Calculated properties

Crystal	Symmetry	Case	experimental value	Method	Remark	Result
MgPbCdCuTe4	P2/m	-	-	MACE-MPA-0 (machine-learned potential)	-	bulk modulus B 34 GPa
SrCu2SiAs	I4mm	-	-	optB88-vdW	-	electronic density of states near the Fermi level (within about 0.2 eV) 0.238 states/eV per atom
Ag8Al	I4/mmm	-	-	SevenNet-l3i5 (machine-learned potential)	-	mean atomic volume 17.7 Å3/atom
WMoIrRu	Pmmm	-	-	r²SCAN	-	formation energy from the elements -0.13 eV per atom
NiSiGe	Pmn2_1	-	-	PET-OMat-S (machine-learned potential)	-	bulk modulus B 117 GPa
Cs4AuBr3	Cmmm	-	-	GAM	-	isotropic shear modulus μ (Hill approximation) 5.23 GPa; isotropic Young's modulus in the Voigt–Reuss–Hill (VRH) scheme 13.52 GPa; Voigt-Reuss-Hill Poisson ratio ν_VRH 0.293; longitudinal wave speed cL in a polycrystal 2.141 km/s; polycrystalline shear wave velocity 1.158 km/s
ordered PtGe0.5Si0.5	Cm	-	-	PBEsol	without LO-TO splitting	highest phonon wavenumber at q = 0 (without LO–TO splitting) 315 cm-1
ordered GaP0.6As0.4	I-4m2	keeping the In5P3As2 lattice	unstrained GaP0.6As0.4 (alloy, F-43m): band gap 2.1 eV (300 K)	HSE06	-	calculated band gap 0.21 eV
Cs4Cu3Ag	Pmm2	-	-	vdW-DF-cx	-	calculated band gap 0.00 eV
YHBrI	P6_3mc	at p = 1 GPa	-	LDA	-	mean atomic volume 21.9 Å3/atom
VWN	P31m	-	-	PBEsol	without LO-TO splitting	highest phonon wavenumber at q = 0 (without LO–TO splitting) 662 cm-1
Li2TlPO4	I-42m	-	-	HSE06	-	mean atomic volume 12.6 Å3/atom
Zn2Si	Fm-3m	-	-	PET-OMat-S (machine-learned potential)	-	isotropic shear modulus μ (Hill approximation) 15.76 GPa; isotropic Young's modulus in the Voigt–Reuss–Hill (VRH) scheme 43.95 GPa; C11 84.18 GPa; C12 61.52 GPa; C44 19.66 GPa; Voigt-Reuss-Hill Poisson ratio ν_VRH 0.394
K3AuI2	I4/mmm	-	-	WC	-	electron effective mass 0.65 m₀
ZrV2Al2	P4/mbm	keeping the ZrTi2Al2 lattice	-	HSE06	-	calculated band gap 0.00 eV
LiInZrSe3	P2_1/m	-	-	r2SCAN0	-	calculated Eg (direct) 1.813 eV
VTiB2	Amm2	at p = 10 GPa	-	PBEsol	without LO-TO splitting	highest phonon wavenumber at q = 0 (without LO–TO splitting) 829 cm-1
HgSnZn2Te4	C2/m	-	-	PBEsol	-	mean atomic volume 25.6 Å3/atom
CuHg2GaTeSe2S	P1	-	-	r²SCAN	-	formation energy from the elements -0.36 eV per atom
Y2CoZnC	P4/mmm	-	-	r²SCAN	-	bulk resistivity at room temperature 29.2 uOhm cm
Li2YAlO4	I-42m	-	-	PBEsol	-	calculated Eg (direct) 5.317 eV
SrCaCdS3	C2/c	-	-	PBEsol	-	calculated Eg (direct) 2.162 eV
ZnSnTe2	R-3m	-	-	PBEsol	-	mean atomic volume 26.6 Å3/atom
InGa3Ge4O14	R-3m	-	-	r2SCAN+D3(BJ)	-	formation energy from the elements -1.79 eV per atom